First-principles data

Formula & Symmetry & System & Functional & Volume [Å³ per atom] & experimental value \\
\hline
WReS4 & P-6m2 & - & DFT (LDA) & 17 & - \\
L12 TiPt3 & Pm-3m & - & MACE-MPA-0 (machine-learned potential) & 15 & volume = 14.80 Å³/atom (diffraction) \\
Sn2SbTaO6 & #123 & external pressure of 8 GPa & DFT-PBE & 14 & - \\
PtNiGe2 & Pmc21 & - & PET-OMat-S (machine-learned potential) & 15 & - \\
Ir4SiGe3 & #6 & - & PET-OMat-S (machine-learned potential) & 16 & - \\
TiWZn6 & #123 & +1% biaxial strain parallel to (001) & PET-OMat-S (machine-learned potential) & 15 & - \\
polar orthorhombic ZrO2 & - & - & SevenNet-0+D3(BJ) (machine-learned potential) & 12 & volume = 11.28 Å³/atom (diffraction) \\
PbTe3S & #8 & - & rev-vdW-DF2 & 32 & - \\
CdZn3S2Te2 & P-4m2 & - & RPBE & 27 & - \\
WO3 & Pm-3m & +0.5% biaxial strain in the (001) plane & DFT-PBEsol & 14 & unstrained WO3 (P21/c): volume = 13.22 Å³/atom (diffraction) \\
In2Al2NAs3 & #160 & - & GFN1-xTB (tight binding) & 21 & - \\
In4As3Sb & #38 & -4.5% biaxial strain parallel to (001) & DFT-PBE & 30 & - \\
fcc Ag & - & - & DFT-PBEsol & 17 & volume = 16.87 Å³/atom (diffraction) \\
Cd2SSe & #156 & +1% [0001] uniaxial strain & DFT-PBEsol & 26 & - \\
t-Se & - & - & TPSS & 28 & volume = 26.10 Å³/atom (diffraction) \\
TiAlAs & Fdd2 & +2.4% biaxial strain in the (001) plane & DFT-PBE & 17 & - \\
LiBaF3 & Pm-3m & - & PET-MAD-S 1.6 (machine-learned potential) & 13 & - \\
MnFePtCo5 & Pmmm & -2.4% uniaxial strain along [001] & SevenNet-0 (machine-learned potential) & 12 & - \\
CoAg2Ni & #25 & external pressure of 12 GPa & PET-OMat-S (machine-learned potential) & 13 & - \\
In2GaN3 & #156 & - & DFT-r2SCAN & 14 & - \\
PdNiSi & #189 & - & DFT-PBEsol & 12 & - \\
Pb2TiFeO6 & #123 & - & r2SCAN+rVV10 & 12 & - \\
MgSnN2 & #160 & external pressure of 10 GPa & PET-OMAD-S (machine-learned potential) & 13 & - \\
KInSe2 & #115 & - & DFT-PBEsol & 34 & KInSe2 (C2/c): volume = 31.17 Å³/atom (diffraction) \\
SiGe3 & #156 & +0.75% biaxial strain parallel to (0001) & MACE-MPA-0 (machine-learned potential) & 23 & - \\
HfTa3Si4 & #6 & - & DFT (LDA) & 15 & - \\
Ru11Mo & #25 & +2% [100] uniaxial strain & GFN1-xTB (tight binding) & 15 & - \\
alpha-Si3N4 & P31c & - & DFT-PBE & 11 & volume = 10.49 Å³/atom (diffraction) \\
Al4Nb3C6 & #166 & - & PET-OMat-S (machine-learned potential) & 11 & - \\
VNbO4 & #115 & - & DFT-PBE & 10 & - \\
SrIn2 & #194 & +2% [1-100] uniaxial strain & DFT-PBE & 31 & - \\
rutile SnO2 & #136 & - & SevenNet-l3i5 (machine-learned potential) & 13 & volume = 11.92 Å³/atom (diffraction) \\